Simulation summary

compound  symmetry  case  theory  remark  result  experimental value
CuPN2  I-42d  Ni substituting for P, 1 in 8  DFT-HSE06  doubtful: the moment doesn't fit the electron count, so bands are partly filled on this k-mesh  calculated widest gap in the density of states around E_F 1.535 eV; calculated HOMO-LUMO gap 0.000 eV; total spin moment m_s of the cell 2.5 Bohr magnetons; maximum site-projected spin moment 1.664 Bohr magnetons  -
monoclinic BaNpP2O8  C2/c  -  DFT-HSE06  -  calculated widest gap in the density of states around E_F 3.825 eV; calculated HOMO-LUMO gap 3.825 eV; maximum site-projected spin moment 3.008 Bohr magnetons  -
orthorhombic CaFeOSe  Pnma  -  DFT-HSE06  -  calculated widest gap in the density of states around E_F 3.068 eV; calculated HOMO-LUMO gap 3.068 eV; maximum site-projected spin moment 3.295 Bohr magnetons  optical gap 1.83 eV (taking the gap as indirect, at room temperature, by optical absorption, on a single crystal); CaFeOSe (Cmc21): ordered moment 3.52 μB (for Fe, 5 K, powder neutron diffraction)
monoclinic hafnium trisulphide  P2_1/m  hafnium-site aluminum, on 1 of 8 sublattice sites  DD-r²SCANH  -  calculated widest gap in the density of states around E_F 1.011 eV; calculated HOMO-LUMO gap 0.934 eV; total spin moment m_s of the cell 1 Bohr magnetons; maximum site-projected spin moment 0.168 Bohr magnetons  undoped HfS3 (ZrSe3 type, P21/m): optical gap 2.8 eV (optical absorption)
6H-Ba4Ta2O9  P6_3/m  tantalum-site indium, on 1 of 4 sublattice sites  DFT-HSE06  -  calculated widest gap in the density of states around E_F 3.278 eV; calculated HOMO-LUMO gap 1.131 eV; total spin moment m_s of the cell 2 Bohr magnetons; maximum site-projected spin moment 0.547 Bohr magnetons  -
cubic Ba2IrNiO6  Fm-3m  -  DFT-HSE06  -  calculated widest gap in the density of states around E_F 1.686 eV; calculated HOMO-LUMO gap 1.686 eV; maximum site-projected spin moment 1.763 Bohr magnetons  -
TiSn2S6  -  sheet  DFT-HSE06  -  calculated widest gap in the density of states around E_F 1.459 eV; calculated HOMO-LUMO gap 1.459 eV  -
triclinic Mg4Sc4Sn4PN11  P1  closely spaced dopants  DD-r²SCANH  doubtful: the cells may differ in a second way, such as a distortion that only some of them made, so their differences needn't come from the stated change  calculated widest gap in the density of states around E_F 2.906 eV; calculated HOMO-LUMO gap 2.906 eV  -
c-boron monoarsenide  -  boron-site phosphorus, on 1 of 27 sublattice sites  BEEF-vdW  -  calculated widest gap in the density of states around E_F 0.679 eV; calculated HOMO-LUMO gap 0.000 eV  undoped BAs (cubic (zinc blende), F-43m): band gap 1.82 eV (single crystal, 300 K, UV-visible absorption)
tetragonal Rb2MgCdF6  P4/mmm  -  r²SCANh  -  calculated widest gap in the density of states around E_F 6.406 eV; calculated HOMO-LUMO gap 6.406 eV  -
trigonal In2Al2P3As  P3m1  aluminum-site tin (next to 1 As and 3 P), on 1 of 8 sublattice sites  DFT-PBEsol  doubtful: the moment doesn't fit the electron count, so bands are partly filled on this k-mesh  calculated widest gap in the density of states around E_F 0.288 eV; calculated HOMO-LUMO gap 0.000 eV  -
monoclinic HfTi2SiO8  P2  neutral vacancy on the titanium sublattice (site 1 of 2), cell size N_atoms = 24  DFT-r2SCAN  -  calculated widest gap in the density of states around E_F 1.527 eV; calculated HOMO-LUMO gap 0.395 eV  -